DFT results

NaCl-type sodium bromide
functional: HSE06@PBE
calculated Eg (direct): 5.338 eV
expt.: band gap = 7.7 eV (single crystal)

(0001) β-silicon nitride surface, d_slab = 5.8 Å
functional: HSE06@PBE
calculated Eg (direct): 3.723 eV
expt.: bulk Si3N4 (cubic spinel, Fd-3m): band gap = 4.8 eV (powder, soft X-ray absorption and emission spectroscopy)

(10-10) cinnabar mercury telluride surface, d_slab = 9.6 Å
functional: WC
calculated Eg (direct): 0.880 eV
expt.: bulk HgTe (zincblende, F-43m): band gap = 0.0 eV (298 K, zero-gap, direct)

MgCdTe2 [R3m], (11-20) surface, 6.9 Å film
functional: HSE06@PBE
calculated Eg (direct): 2.591 eV

(110) cubic lithium sulfide surface, d_slab = 6.0 Å
functional: HSE06@PBE
calculated Eg (direct): 4.261 eV

1T-hafnium diselenide, 2D form, 4 monolayers
functional: revPBE
calculated Eg (direct): 1.516 eV
expt.: bulk HfSe2 (1T, P-3m1): smallest direct gap = 2.02 eV (reflectivity)

orthorhombic germanium monosulfide, 2D form, 2 monolayers
functional: PBE0@PBE
calculated Eg (direct): 2.960 eV
expt.: bulk GeS (Pnma): smallest direct gap = 1.6 eV (single crystal, room-temperature absorption)

TiO2 (titanium dioxide) [Pnma]
functional: LAK
calculated Eg (direct): 3.900 eV
expt.: TiO2 (anatase, I41/amd): smallest direct gap = 3.98 eV (experiment quoted from earlier work)

(11-20) Mg2S3Zn surface [P-3m1], d_slab = 9.1 Å
functional: revPBE
calculated Eg (direct): 1.163 eV

(100) CdPb3Te4 surface [C2/m], d_slab = 21.9 Å
functional: PBE
calculated Eg (direct): 0.692 eV

Hf3Se8Zr [C2/m], 2D form, 2 monolayers
functional: LDA
calculated Eg (direct): 0.346 eV

(110) zinc blende gallium nitride surface [F-43m], d_slab = 8.0 Å
functional: HSE06@PBE
calculated Eg (direct): 2.641 eV
expt.: bulk GaN (cubic, F-43m): band gap = 3.3 eV

LiVOS [R3m], (11-20) surface, 7.4 Å film
functional: PBEsol
remark: doubtful: the gap is so narrow that the bands may be crossed or inverted
calculated Eg (direct): 0.156 eV

(11-20) CdSe2Zn surface [P3m1], d_slab = 4.1 Å
functional: vdW-DF2
calculated Eg (direct): 2.174 eV
expt.: bulk CdSe2Zn (alloy, F-43m): band gap = 2.1 eV (experimental value quoted from Adachi's 2009 compilation)

(100) Ge2Si surface [Imma], slab thickness 7.9 Å, H-passivated
functional: r2SCAN
calculated Eg (direct): 1.449 eV

(110) CsF2K surface [P4/mmm], d_slab = 11.7 Å
functional: PBE
calculated Eg (direct): 4.482 eV